HfZrGe2O8 (I-4m2) | PBE | V/N: 12.1 Å³/atom
orthorhombic NbVN2 (Pmm2), -0.5% uniaxial strain parallel to [100] | MACE-MPA-0 (machine-learned potential) | V/N: 9.9 Å³/atom
trigonal In3Ga3As4Sb2 (P3m1) | PET-OMat-S (machine-learned potential) | V/N: 28.9 Å³/atom
hexagonal TiC (P6_3mc) | GFN1-xTB (tight binding) | V/N: 10.6 Å³/atom [measured: TiC (Fm-3m): volume 10.13 Å³/atom (diffraction)]
monoclinic FeNiO2 (C2/m), +0.5% uniaxial strain parallel to [010] | RPBE | V/N: 9.9 Å³/atom
rhombohedral ScInO3 (R3c), ε_biax = -1.2% in the (0001) plane | PBEsol | V/N: 12.0 Å³/atom
tetragonal Ag2In4Sn (I4mm), ε_biax = +1.6% in the (100) plane | SevenNet-0 (machine-learned potential) | V/N: 24.6 Å³/atom
orthorhombic WNbO4 (Cmmm), ε_biax = +4.5% in the (001) plane | PET-MAD-S 1.6 (machine-learned potential) | V/N: 12.1 Å³/atom
tetragonal LaBiTi2O6 (P4/mmm), P = 4 GPa | PBEsol | V/N: 11.9 Å³/atom
cubic ZrMg (Pm-3m) | PET-OMAD-S (machine-learned potential) | V/N: 21.1 Å³/atom
PtCu5Sn6 (C2/m) | MACE-MPA-0 (machine-learned potential) | V/N: 19.7 Å³/atom
rhombohedral ordered Ba0.5Ca0.5F2 (R-3m), ε_biax = +1.5% in the (11-20) plane | PBEsol | V/N: 16.6 Å³/atom